Calculated properties

HfTiNb2N4 (Pmm2), +1.5% biaxial strain in the (001) plane by GGA-PBEsol → calculated bandgap energy 0.00 eV
β-Si3N4 (P63/m), at 15 GPa by r²SCAN → lowest optical phonon frequency at Γ (imaginary shown as negative) 174.0 cm⁻¹
delta1-MoN by GGA-PBE → density of states within about 0.2 eV of the Fermi energy 0.562 states/eV per atom, ⟨v_F⟩ 6.114 10⁵ m/s, energy relative to the NiAs-type phase 86.53 meV per atom
NaBiS2 (R-3m), biaxially strained by -0.5% in the (0001) plane by GGA-PBE → a-axis lattice constant 4.048 Å, c-axis lattice parameter 20.52 Å, theoretical density 5.064 g/cm3, mean NN distance 2.873 Å, d_min(Na–first shell) 2.945 Å, longest Na bond length in the first coordination shell 2.945 Å
SnC3 (P-4m2) by GGA-PBE → Voigt–Reuss–Hill shear modulus 125.7 GPa, E_Hill 310.9 GPa, elastic stiffness constant C11 386.3 GPa, elastic stiffness constant C12 46.74 GPa, elastic stiffness constant C13 115.0 GPa
YNi2Si2 (I4/mmm), uniaxially strained by +2% along [001] by GGA-PBEsol → a-axis lattice constant 3.898 Å, c-axis lattice parameter 9.631 Å, theoretical density 5.956 g/cm3, mean NN distance 2.430 Å, d_min(Y–first shell) 3.013 Å, longest Y bond length in the first coordination shell 3.098 Å [experimental value: unstrained YNi2Si2 (I4/mmm): a = 3.955, c = 9.568 Å (powder, X-ray diffraction)]
PbSnSSe (Pm) by rev-vdW-DF2 → a-axis lattice constant 4.380 Å, lattice parameter b 4.193 Å, c-axis lattice parameter 11.73 Å, theoretical density 6.739 g/cm3, mean NN distance 2.736 Å, lattice parameter β (conventional cell) 90.36 deg
AgCuAl2 (R3m) by GGA-PBE → atomic volume 15.6 Å³ per atom
ThPdSn (F-43m) by r²SCAN → hole effective mass m_h* harmonically averaged over directions 0.267 m_0
NbTaP2 (P-6m2) by PW91 → ⟨v_F⟩ 3.640 10⁵ m/s
TiSiC2 (R3m), uniaxially strained by +1.2% along [0001] by optB88-vdW → calculated E_g (direct) 1.347 eV
Al3B5N8 (Imm2) by rev-vdW-DF2 (remark: doubtful) → hole effective mass m_h* harmonically averaged over directions 1.137 m_0
PbZrO2Se (P4/mmm) by GGA-PBEsol → atomic volume 18.6 Å³ per atom
HgZnS2 (P3m1), at 2 GPa by PET-OMat-S (machine-learned potential) → atomic volume 22.7 Å³ per atom
NiCu7 (C2/m), +2.4% biaxial strain in the (001) plane by GGA-PBEsol → density of states within about 0.2 eV of the Fermi energy 0.373 states/eV per atom, energy difference ΔE with respect to the unstrained lattice 11.45 meV per atom, mean in-plane stress (negative in compression) 6.621 GPa
cuprite Cu2O, shear strain of +6.75% between the [001] and [110] directions by PW91 → calculated E_g (direct) 0.557 eV [experimental value: unstrained Cu2O (Pn-3m): band gap 2.1 eV (direct)]
Ti2CrMnO6 (P1) by PBE+U → atomic volume 11.2 Å³ per atom
fluorite-type LuH2 (Fm-3m), -3% biaxial strain in the (001) plane by r²SCAN → theoretical density 9.711 g/cm3, mean NN distance 2.144 Å, d_min(H–first shell) 2.144 Å, longest H bond length in the first coordination shell 2.144 Å, ε_zz (z normal to the (001) plane) 2.701 % [experimental value: unstrained LuH2 (fluorite, Fm-3m): density 9.22 g/cm³]
ScLi2 (I4/mmm) by r²SCAN → density of states within about 0.2 eV of the Fermi energy 0.744 states/eV per atom, ⟨v_F⟩ 3.189 10⁵ m/s
alpha-LiAlO2, uniaxially strained by +2.4% along [1-100] by GGA-PBE → energy difference ΔE with respect to the unstrained lattice 4.900 meV per atom, tension-positive uniaxial stress 7.725 GPa
Ru2Rh (Cmcm) by GGA-PBE → calculated bandgap energy 0.00 eV
GeF2 (Pnma) by LDA (remark: doubtful) → hole effective mass m_h* harmonically averaged over directions 7.369 m_0
Ge3Si5 (Amm2) by GGA-PBEsol → atomic volume 21.0 Å³ per atom
LiCu2CoF7 (C2/c) by PBE+U → E_form -2.16 eV per atom
AlGaO3 (R3c) by GGA-PBEsol → hole effective mass m_h* harmonically averaged over directions 1.477 m_0
defect chalcopyrite HgGa2S4 (I-4) by HSE06@PBE → calculated bandgap energy 2.49 eV [experimental value: band gap 2.84 eV (defect chalcopyrite, 298 K)]
PbHgF3 (R3c) by GGA-PBEsol → a-axis lattice constant 6.656 Å, c-axis lattice parameter 13.42 Å, theoretical density 8.994 g/cm3, mean NN distance 2.416 Å
rhombohedral LaAlO3 by r²SCAN (remark: without LO-TO splitting) → highest-frequency Γ mode without LO–TO splitting 767 cm⁻¹
WC-type NbN (P-6m2), biaxially strained by -3% in the (0001) plane by r²SCAN → calculated bandgap energy 0.00 eV [experimental value: unstrained NbN (phase not stated): band gap 0 eV (a metal, no gap)]
HfSiC2 (P3m1) by SevenNet-0 (machine-learned potential) → lowest optical phonon frequency at Γ (imaginary shown as negative) 49.55 cm⁻¹
Mg2ZnO3 (P-3m1), +1.6% uniaxial strain along [1-100] by r²SCAN → m_e* 0.33 m_0
Sr2Bi2Te5 (P-3m1) by HSE → calculated bandgap energy 0.00 eV